First-principles data

Crystal & Space group & measured & Method & Remark & Result \\
\hline
cubic Ta (tantalum) & Im$\bar{3}$m & C44 82.5 GPa (single crystal, 293 K, adiabatic) & SCAN & - & elastic stiffness c44 59.86 GPa \\
Mo & Im-3m & C44 110 GPa (bcc) & MS2 & - & elastic stiffness c44 115.5 GPa \\
Al6P2NAs3 & P31m & - & MACE-MPA-0 (machine-learned potential) & - & elastic stiffness c44 32.33 GPa; Poisson's ratio (Hill) 0.328; Vickers hardness H$_V$ from an empirical formula 5.082 GPa; aggregate compressional wave velocity V$_P$ 6.352 km s⁻¹; transverse sound velocity v$_t$ of the polycrystalline aggregate 3.216 km s⁻¹; elastic Debye temperature θ$_D$ 397.6 K \\
wurtzite gallium antimonide & P6$_3$mc & GaSb (F-43m): Poisson's ratio 0.248 (isotropic average of measured elastic constants), longitudinal speed of sound 4.3 km/s, transverse speed of sound 2.52 km/s; GaSb (zincblende, F-43m): hardness 450 kgf/mm², Debye temperature 266 K (300 K) & PET-OMat-S (machine-learned potential) & - & elastic stiffness c44 23.82 GPa; Poisson's ratio (Hill) 0.240; Vickers hardness H$_V$ from an empirical formula 4.137 GPa; aggregate compressional wave velocity V$_P$ 3.889 km s⁻¹; transverse sound velocity v$_t$ of the polycrystalline aggregate 2.275 km s⁻¹; elastic Debye temperature θ$_D$ 241.6 K \\
Cu (copper) & - & C44 75 GPa (from elastic measurements), Poisson's ratio 0.34 (fcc, 298 K), longitudinal speed of sound 4.7 km/s (polycrystal, 293 K), transverse speed of sound 2.33 km/s (293 K, ultrasonic), Debye temperature 344 K (fcc, 0 K, from elastic constants) & MS2 & - & elastic stiffness c44 117.7 GPa; Poisson's ratio (Hill) 0.337; aggregate compressional wave velocity V$_P$ 5.524 km s⁻¹; transverse sound velocity v$_t$ of the polycrystalline aggregate 2.736 km s⁻¹; elastic Debye temperature θ$_D$ 409.6 K \\
trigonal Cd$_2$Zn$_2$S$_3$Te & P3m1 & - & GGA-PBE & doubtful & elastic stiffness c44 13.79 GPa; Poisson's ratio (Hill) 0.369; aggregate compressional wave velocity V$_P$ 3.845 km s⁻¹; transverse sound velocity v$_t$ of the polycrystalline aggregate 1.751 km s⁻¹; elastic Debye temperature θ$_D$ 200.3 K \\
tetragonal PbSiGe$_2$ & P$\bar{4}$m2 & - & r²SCAN & doubtful: differences from other cells or methods may come from unequal k-meshes, smearings or other settings & elastic stiffness c44 43.17 GPa; Poisson's ratio (Hill) 0.244; aggregate compressional wave velocity V$_P$ 4.183 km s⁻¹; transverse sound velocity v$_t$ of the polycrystalline aggregate 2.434 km s⁻¹; elastic Debye temperature θ$_D$ 271.4 K \\
WTiGe2Si2 & P4mm & - & MACE-MPA-0 (machine-learned potential) & - & elastic stiffness c44 101.1 GPa; Poisson's ratio (Hill) 0.213; aggregate compressional wave velocity V$_P$ 5.758 km s⁻¹; transverse sound velocity v$_t$ of the polycrystalline aggregate 3.478 km s⁻¹; elastic Debye temperature θ$_D$ 468.1 K \\